cubic TiPbO3 (space group Pm-3m, #221); DFT (PBE) (remark: without LO-TO splitting); top optical phonon 464 cm-1; vs expt.: TiPbO3 (tetragonal, P4mm): highest zone-centre phonon = 794 cm⁻¹ (single crystal, A1(LO3) mode, Raman)
rhombohedral MoW4 (space group R-3m, #166), biaxial ε_∥ = +2%, (0001) plane; DFT (PBEsol) (remark: without LO-TO splitting); top optical phonon 240 cm-1
orthorhombic WO3 (space group Cmcm, #63); MACE-MPA-0 (machine-learned potential) (remark: without LO-TO splitting); top optical phonon 866 cm-1
orthorhombic Si2CO6 (space group C222, #21); SevenNet-0+D3(BJ) (machine-learned potential) (remark: without LO-TO splitting); top optical phonon 1240 cm-1
zinc-blende AlSb; PBE+D3 (remark: without LO-TO splitting); top optical phonon 310 cm-1; vs expt.: highest zone-centre phonon = 319 cm⁻¹ (infrared reststrahlen reflectivity)
tetragonal GeSn2ZnO4 (space group P4/nmm, #129); rVV10 (remark: without LO-TO splitting); top optical phonon 535 cm-1
rhombohedral ZnPbTe2 (space group R-3m, #166); PET-OMat-S (machine-learned potential) (remark: without LO-TO splitting); top optical phonon 116 cm-1
monoclinic Ti3WSi4 (space group Pm, #6); MACE-MPA-0 (machine-learned potential) (remark: without LO-TO splitting); top optical phonon 425 cm-1
hexagonal AlBNSb (space group P-6m2, #187), lattice fixed to that of AlBNAs; DFT-LDA (remark: without LO-TO splitting); top optical phonon 1174 cm-1
WC-type MoP; SevenNet-l3i5 (machine-learned potential) (remark: without LO-TO splitting); top optical phonon 370 cm-1; vs expt.: highest zone-centre phonon = 409 cm⁻¹ (single crystal, Raman at room temperature)
Ta3SbO10 (space group Amm2); PET-OMat-S (machine-learned potential) (remark: without LO-TO splitting); top optical phonon 983 cm-1
monoclinic InSe, at p = 1 GPa; PET-OMat-S+D3(BJ) (machine-learned potential) (remark: doubtful: it relaxed to a cell whose proportions differ from the given one's by over 8%; without LO-TO splitting); top optical phonon 212 cm-1; vs expt.: InSe (gamma (layered), R3m) at ambient pressure: highest zone-centre phonon = 227 cm⁻¹ (Raman)
orthorhombic Cu7Ni (space group Cmmm, #65); GFN1-xTB (tight binding) (remark: without LO-TO splitting); top optical phonon 159 cm-1
ScIn3Ga2As6 (space group Cm); PET-OMAD-S+D3(BJ) (machine-learned potential) (remark: without LO-TO splitting); top optical phonon 295 cm-1
tetragonal Al2InF9 (space group P4/mmm, #123); PET-MAD-S 1.6+D3(BJ) (machine-learned potential) (remark: without LO-TO splitting); top optical phonon 870 cm-1
tetragonal ZnCdMg2O4 (space group P4mm, #99); DFT (PBE) (remark: without LO-TO splitting); top optical phonon 555 cm-1
monoclinic ZnCaCl4 (space group P2/m, #10); PBE+D3(BJ) (remark: without LO-TO splitting); top optical phonon 286 cm-1
SnGeSeTe (space group Pmc21); DFT-LDA (remark: without LO-TO splitting); top optical phonon 211 cm-1
tetragonal Ga2MgGeN4 (space group I-4, #82), biaxial ε_∥ = +1.5%, (110) plane; DFT (PBEsol) (remark: without LO-TO splitting); top optical phonon 678 cm-1
rhombohedral graphite (C) (space group R-3m), +1% biaxial strain in the (0001) plane; rev-vdW-DF2 (remark: without LO-TO splitting); top optical phonon 1497 cm-1; vs expt.: unstrained C (diamond, Fd-3m): highest zone-centre phonon = 1332 cm⁻¹ (single crystal, Raman)
tetragonal AlTiBi2O6 (space group P4/mmm, #123); MACE-MPA-0 (machine-learned potential) (remark: without LO-TO splitting); top optical phonon 643 cm-1
trigonal MoNb5C3N3 (space group P3m1, #156); SevenNet-l3i5 (machine-learned potential) (remark: without LO-TO splitting); top optical phonon 774 cm-1
NbSiCSn (space group Pmm2); PET-OMat-S (machine-learned potential) (remark: without LO-TO splitting); top optical phonon 799 cm-1
tetragonal Zr2HfSiO8 (space group I-4, #82); SevenNet-0 (machine-learned potential) (remark: without LO-TO splitting); top optical phonon 792 cm-1